Task: estimate the SevenNet-0 (machine-learned potential) result for SnSi2Ge3 (space group Imm2) (-1% uniaxial strain along [001]).
Answer: volume 24.0 Å³ per atom

Q: What does WC give for rhombohedral Pb$_{2}$SSe (space group R-3m) (remark: doubtful: it includes the strain energy of another functional's geometry)?
A: The energy of formation is -0.53 eV per atom.

Task: estimate the PBE+U result for monoclinic Fe$_{7}$V$_{2}$Sr$_{4}$O$_{17}$ (space group C2).
Answer: lattice constant a 10.82 Å, lattice constant b 6.184 Å, lattice constant c 11.82 Å and β of the conventional cell 98.70 °

Q: What does PET-OMat-S (machine-learned potential) give for the barium calcium niobium oxide BaCaNb₂O₆ (space group P4/mmm) (-3% (001) biaxial strain)?
A: The volume is 13.2 Å³ per atom.

Q: What does LAK give for orthorhombic InAgSeS (space group I2$_{1}$2$_{1}$2$_{1}$)?
A: The calculated smallest direct gap is 0.872 eV.

Q: What does DFT-PBEsol give for orthorhombic Mn$_{2}$Nb$_{2}$TaSc (space group Imm2) (P = 5 GPa)?
A: The calculated band gap is 0.00 eV.

Q: What does PET-OMAD-S (machine-learned potential) give for orthorhombic Ru$_{3}$MoHf$_{2}$Si$_{3}$ (space group Amm2)?
A: The volume is 14.8 Å³ per atom.

Q: What does LAK give for an ultrathin sheet of Ga$_{5}$SbSe$_{9}$ (remark: doubtful)?
A: The electron affinity is 4.35 eV.

Q: What does SevenNet-l3i5 (machine-learned potential) give for monoclinic AlGaLu$_{2}$O$_{6}$ (space group Cm)?
A: The shear modulus (Hill average) is 57.27 GPa, the Young's modulus (Hill average) is 147.5 GPa, the Poisson's ratio (Hill average) is 0.288, the longitudinal speed of sound in a polycrystal is 5.065 km/s, the transverse speed of sound in a polycrystal is 2.765 km/s and the elastic Debye temperature is 400.7 K.

Q: What does DFT (LDA) give for hexagonal ZnKCO$_{3}$F (space group P-6m2)?
A: The mean electron mass is 0.40 electron masses.

Task: estimate the DFT-PBEsol result for trigonal SnTi$_{2}$CN$_{2}$ (space group P3m1).
Answer: density of states within about 0.2 eV of the Fermi level 0.243 states/eV per atom

Task: estimate the MACE-MPA-0 (machine-learned potential) result for Pb8S7Se (space group P2/m) (+1.5% biaxial strain in the (001) plane, other dimensions held).
Answer: energy relative to the unstrained cell 4.066 meV/atom and mean in-plane stress, positive in tension 1.522 GPa

Q: What does DFT-r2SCAN give for CeNi5 (space group P6/mmm) (at 12 GPa, started as P6/mmm)?
A: The net moment is 0.17 μB per atom.

Q: What does DFT-PBE give for InGaAl2O6 (space group Cm) (+4.5% biaxial strain in the (010) plane) (remark: doubtful)?
A: The hole mass (harmonic mean over directions) is 4.181 m_e.

Q: What does GFN1-xTB (tight binding) give for Si3C2 (space group Imm2)?
A: The volume is 13.5 Å³ per atom.

Q: What does DFT-PBE give for hexagonal NiMn$_{6}$Y$_{3}$C$_{2}$ (space group P6$_{3}$/mmc)?
A: The net moment is 1.05 μB per atom.

Task: estimate the WC result for cubic Ru$_{4}$TaTi (space group F-43m) (cell parameters taken from TiTaNi$_{4}$).
Answer: calculated band gap 0.00 eV

Task: estimate the SCAN result for cubic In$_{3}$La (space group Pm-3m) (cell parameters taken from LuIn$_{3}$) (remark: doubtful).
Answer: density of states within about 0.2 eV of the Fermi level 0.458 states/eV per atom and mean Fermi velocity 6.186 10⁵ m/s

Q: What does DFT-PBEsol give for CaAl2Si2-type Cd$_{2}$BaAs$_{2}$ (remark: doubtful: the gap is so narrow that the bands may be crossed or inverted)?
A: The calculated smallest direct gap is 0.072 eV.
Measurements on it find a band gap of 0.4 eV (CaAl2Si2-type trigonal, ceramic, four-probe electrical resistivity versus temperature).

Task: estimate the PET-OMat-S (machine-learned potential) result for rhombohedral ZrMnO$_{3}$ (space group R-3) (-0.8% [1-100] uniaxial strain).
Answer: volume 12.6 Å³ per atom

Task: estimate the DFT-PBEsol result for hexagonal GaInZn$_{2}$O$_{5}$ (space group P6$_{3}$/mmc) ((0001) biaxial strain, ε = +3%).
Answer: strain normal to the (0001) plane -2.759 %

Task: estimate the DFT-PBEsol result for AgCu2Al3 (space group P2/m) (+0.75% shear strain between [100] and [010]) (remark: doubtful).
Answer: shear stress 0.234 GPa

Q: What does DFT (LDA) give for orthorhombic tantalum pentoxide (space group Pmm2) (biaxially strained by +1.6% in the (001) plane, cell otherwise fixed)?
A: The calculated band gap is 1.87 eV.
Experimentally, unstrained Ta2O5 (phase not stated) has a band gap of 3.85 eV (crystalline).

Task: estimate the DFT-PBE result for rhombohedral Ti$_{8}$O$_{13}$ (space group R-3) (remark: doubtful: the gap is so narrow that the bands may be crossed or inverted).
Answer: calculated band gap 0.11 eV

Task: estimate the DFT-r2SCAN result for Cd₄SSeTe₂ (space group No. 111).
Answer: mean electron mass 0.10 electron masses

Task: estimate the DFT-PBEsol result for CaGa2 (space group Imma).
Answer: lattice constant a 4.485 Å and lattice constant b 7.269 Å

Q: What does DFT-PBEsol give for orthorhombic PdMgO$_{2}$ (space group Pmna) (remark: doubtful: it includes the strain energy of another functional's geometry)?
A: The energy of formation is -1.46 eV per atom.

Task: estimate the GW (G0W0 from PBE) result for hexagonal AlGaSc$_{2}$O$_{6}$ (space group P-6m2) (P = 16 GPa).
Answer: calculated band gap 5.92 eV

Q: What does SCAN give for Mn2ReCSn (space group P4/mmm) (+1% biaxial strain in the (001) plane)?
A: The net moment is 1.03 μB per atom.

Q: What does DFT-PBEsol give for monoclinic Ag$_{5}$LaBa$_{2}$S$_{6}$ (space group C2/m) ((001) biaxial strain, ε = -1.2%)?
A: The mean electron mass is 0.54 electron masses.

Task: estimate the DFT-PBEsol result for monoclinic Al$_{5}$GaP$_{6}$ (space group Pm).
Answer: lattice constant a 6.692 Å, lattice constant b 3.868 Å, lattice constant c 9.466 Å, density 2.647 g/cm³, mean distance to the nearest neighbour 2.365 Å and β of the conventional cell 90.04 °

Q: What does rev-vdW-DF2 give for trigonal Nb$_{3}$HfS$_{8}$ (space group P-3m1)?
A: The calculated band gap is 0.00 eV.